Within GW (G₀W₀@PBE), tetragonal TiBaO₃ (P4mm, No. 99) is found to have a theoretical smallest direct gap of 3.656 eV. In the lab, it shows a smallest direct gap of 3.13 eV (tetragonal, single crystal, 298 K, from k^2 extrapolation, optical absorption edge).
Within DFT-r2SCAN, AlSc₂N₃ (Immm, No. 71) is found to have a bulk modulus of 225 GPa.
4H-ZnS was studied in DFT-PBE, where its lowest optical phonon at the zone centre (negative if imaginary) equals 55.60 cm⁻¹.
Cd3BeS3Se (R3m) (+4.5% shear strain between [1-100] and [11-20]) was studied in DFT (LDA), where its theoretical smallest direct gap equals 1.197 eV.
Within DFT-PBEsol, ordered Ge₀.₄₃₇₅Si₀.₅₆₂₅ (Pm, No. 6) is found to have a hole mass (harmonic mean over directions) of 0.157 m_e.
Within PBE+D3(BJ), SnNbS₂Se₂ (Cm, No. 8) is found to have a density of states within about 0.2 eV of the Fermi level of 0.396 states/eV per atom.
Within DFT-PBE, Nb (Im-3m) is found to have a bulk modulus of 170 GPa. In the lab, it shows a bulk modulus of 170 GPa (polycrystal, 293 K).
A 2D sheet of VWSe₂Te₂ (in the WMoSe₂Te₂ lattice) was studied in DFT-PBEsol, where its density of states within about 0.2 eV of the Fermi level equals 0.514 states/eV per atom.
chalcopyrite AlCuSe₂ was studied in SevenNet-l3i5 (machine-learned potential), where its volume equals 22 Å³/atom. Measurements on it find a volume of 21.54 Å³/atom (diffraction).
Ir₂Mn₅Mg (Amm2, No. 38) was studied in DFT-PBE (remark: doubtful), where its density of states within about 0.2 eV of the Fermi level equals 1.050 states/eV per atom, its spin polarisation near the Fermi level equals -31.34 % and its largest spin moment on one atom equals 3.046 μB.
Ga₂CaP₂ (P6₃/mmc, No. 194) (at 2 GPa) was studied in HSE06@PBE, where its theoretical smallest direct gap equals 1.552 eV.
Within PET-OMat-S (machine-learned potential), a 2D sheet of Sb₂SeTe₂ (+2.25% in-plane biaxial strain) (remark: without LO-TO splitting) is found to have a highest zone-center phonon of 163 cm-1.
Within DFT-PBEsol, a 2D sheet of ordered Hf₀.₂₅Zr₀.₂₅Ti₀.₅Se₂ (remark: doubtful) is found to have a density of states within about 0.2 eV of the Fermi level of 0.180 states/eV per atom.
TiBi₂SrO₆ (R32, No. 155) was studied in DFT-PBEsol, where its density equals 6.686 g/cm³, its mean distance to the nearest neighbour equals 2.058 Å, its lattice constant a equals 6.018 Å, its lattice constant c equals 15.43 Å and its mean distance from the Bi site to its 6 nearest neighbours equals 2.368 Å.
PtNa₂H₄ (I4/mmm, No. 139) was studied in PBE0@PBE, where its theoretical smallest direct gap equals 3.986 eV.
Ni₅Pt (Cmmm, No. 65) (ferromagnetic configuration) was studied in TPSS (remark: doubtful: it includes the strain energy of another functional's geometry), where its formation energy equals 0.0 eV/atom.
Within SevenNet-0 (machine-learned potential), infinite-layer CuCaO₂ is found to have a formation energy of -1.8 eV/atom.
Fe3CoMnNi (P4mm) (+3.6% shear strain between [001] and [110]) was studied in DFT (LDA), where its spin polarisation near the Fermi level equals 2.83 %, its largest spin moment on one atom equals 1.513 μB, its energy relative to the unstrained cell equals 8.176 meV/atom and its shear stress equals 7.393 GPa.
ordered NiTe₀.₅Se₀.₅ (P6̄m2, No. 187) was studied in PET-OMat-S (machine-learned potential), where its formation energy equals -0.2 eV/atom.
orthorhombic CaCl₂ (Pnnm, No. 58) was studied in GW (G₀W₀@PBE), where its theoretical band gap equals 8.5 eV. As measured, CaCl2 (Pnnm) has a band gap of 10.5 eV (single crystal, XPS and quantum yield).
rock-salt TlBr (Fm-3m) (on the lattice of TlI) was studied in DFT-PBE, where its hole mass (harmonic mean over directions) equals 0.692 m_e. Experimentally, unstrained TlBr (cubic, Pm-3m) has a hole mass of 0.7 m_e (polaron).
CdYCsSe₃ (Cmcm, No. 63) was studied in DFT-PBEsol, where its lattice constant a equals 4.221 Å, its lattice constant b equals 15.86 Å, its lattice constant c equals 10.97 Å, its density equals 5.165 g/cm³, its mean distance to the nearest neighbour equals 2.816 Å and its shortest distance from Cd to its first shell of neighbours equals 2.589 Å. Measurements on it find a = 4.239, b = 15.819, c = 11.064 Å (153 K, diffraction, on the paper's own axes) and a density of 5.114 g/cm³ (orthorhombic, 153 K, calculated from X-ray cell).
Within PW91, zinc-blende CdS (F4̄3m, No. 216) (+3% strain along [001], no Poisson relaxation) is found to have an energy relative to the unstrained cell of 4.708 meV/atom and a uniaxial stress, positive in tension of 1.978 GPa.
Within SevenNet-l3i5 (machine-learned potential), ordered In₀.₅Ga₀.₅AlO₃ (Cm, No. 8) is found to have a formation energy of -2.3 eV/atom.